r2SCAN meta-GGA predicts that the (110) surface plane of YHf2Au7 (space group P4/nmm, tetragonal) has a work function of 4.28 eV.
r2SCAN meta-GGA predicts that NiPt (space group Pmma, orthorhombic) has a largest atomic moment of 1.02 μB, a magnetisation of 0.60 T, a size of the spin polarisation at Fermi level of 65 % and a lead of parallel spins over the best other order of 42 meV per magnetic atom. Experiment gives Ni0.5Pt0.5 (alloy, Fm-3m) an ordered moment of 0.28 μB (for Ni, magnetic diffuse neutron scattering). Experiment gives NiPt (disordered, Fm-3m) a saturation moment per atom of 0.25 μB (disordered, vibrating sample magnetometer).
DFT (PBEsol) gives TiSiAs (space group P4/nmm, tetragonal) a volume of 15.3 Å³/atom.
HSE06, as a correction to r2SCAN+rVV10 gives the (0001) surface plane of Ba6WH6O6 (space group R-3, rhombohedral) (against: Si) an ionisation energy by HSE06 of 5.24 eV and an electron affinity by HSE06 of 2.09 eV.
DFT-LDA gives KAg2Au3 (space group Cmmm, orthorhombic) a net magnetic moment of 0.00 μB/atom.
r2SCAN+rVV10 predicts that Mg2PdGeO6 (space group R3, rhombohedral) has a net magnetic moment of 0.00 μB/atom.
r2SCAN meta-GGA gives Nb4Co4GaGe3 (space group P-43m, cubic) a formation energy of -0.42 eV/atom.
r2SCAN meta-GGA gives dimagnesium silicide (space group Fm-3m, cubic) a net magnetic moment of 0.00 μB/atom.
a model fitted to full electron-phonon transport (PBEsol, on bands fitted to HSE06's, with spin-orbit coupling) gives rock salt magnesium selenide (carriers: holes) a best power factor with holes, as a mean over directions, by a model fitted to full matrix elements of 5.6 μW/(cm K²).
r2SCAN meta-GGA predicts that a neutral Ag vacancy in Na2Tl5Ag3Mg2Hg2S14 (space group C222) (Ag-rich) has a formation energy of 1.48 eV.
r2SCAN+D4 gives Sc6NbTe7I7 (space group P321, trigonal) a barrier to sliding of 0.16 meV/Å² and a barrier to sliding, at the harder gap if there are two of 0.20 meV/Å².
BEEF-vdW gives interstitial helium in lanthanum zirconium oxide (space group Fd-3m, cubic) (remark: in a cell of 22 atoms) a binding energy of one added He atom of -0.97 eV and a volume that one added He atom takes up of 3.3 Å³.
r2SCAN meta-GGA predicts that the (2-1-13) surface plane of Co4AlGe3 (space group R3, rhombohedral) has an adsorption energy of O by r2SCAN of -0.66 eV.
vdW-DF3-opt2 gives Ga(OH)2F (space group P-1, triclinic) a density of 4.00 g/cm³ and an energy above competing phases of 17 meV/atom.
r2SCAN meta-GGA predicts that SnTa4O11 (space group P6322, hexagonal) has a volume of 13.1 Å³/atom.
r2SCANh gives Sr4Ag6MgHg(AsO4)6 (space group P-1, triclinic) a calculated band gap of 2.42 eV.
r2SCAN meta-GGA gives BaBAsO5 (space group P3121, trigonal) a density of 4.57 g/cm³, an energy above competing phases of -17 meV/atom and a cohesive energy of 5.52 eV/atom.
r2SCAN meta-GGA gives K3TiS3 (space group Cmce, orthorhombic) a shear modulus of 9 GPa and a Young's modulus of 25 GPa.
r2SCAN meta-GGA gives Ba7Si21N32 (space group Pm, monoclinic) a bulk modulus of 173 GPa.
r2SCAN meta-GGA gives AcVO4 (space group I41/amd, tetragonal) a shear modulus of 29 GPa and a Young's modulus of 79 GPa.
r2SCAN meta-GGA gives MnFe2NiAl4 (space group R-3m) a largest atomic moment of 3.16 μB, a magnetisation of 0.00 T, a size of the spin polarisation at Fermi level of 0.00 % and a lead of parallel spins over the best other order of -51 meV per magnetic atom.
r2SCAN meta-GGA gives the (001) surface plane of Ba2Gd7Sb5Te4 (space group I4/mmm, tetragonal) a work function of 1.63 eV.
r2SCAN+rVV10 predicts that Na4Ag2SnCl8 (space group I4/mmm, tetragonal) has a density of 3.41 g/cm³ and a cohesive energy of 3.19 eV/atom.
HSE06, as a correction to r2SCAN gives the (107) surface plane of Cs2Rb6K6Si4Te3F24 (space group I4mm, tetragonal) (remark: about 0.5 eV more on a face of like energy) an electron affinity by HSE06 of 0.38 eV and an ionisation energy by HSE06 at the most stable face of 3.32 eV.
r2SCAN+U predicts that the (111) surface of BaLa2Fe2O7 (space group P42/mnm) has a surface energy of 1.13 J/m2.
r2SCAN+rVV10 gives Pb2Te3 (space group C2/c, monoclinic) a net magnetic moment of 0.00 μB/atom.
r2SCAN meta-GGA predicts that CuScTi2N4 (space group P-3m1, trigonal) has a bulk modulus of 221 GPa.
r2SCAN meta-GGA gives lanthanum oxycyanamide (space group Cmce, orthorhombic) a volume of 14.8 Å³/atom.
r2SCAN+rVV10 gives Ni4Ge3Si (space group P21/m, monoclinic) a bulk modulus of 162 GPa.
r2SCAN+rVV10 predicts that Li3SbS4 (space group Pmn21) has a net magnetic moment of 0.00 μB/atom.
r2SCAN meta-GGA predicts that the (10-11) surface plane of Ge3Te2O12 (space group P-6, hexagonal) (remark: may be polar) has a surface energy of 0.85 J/m2.
r2SCAN meta-GGA gives RuIr3Te8 (space group P-3m1) a shear modulus of 21 GPa and a Young's modulus of 55 GPa.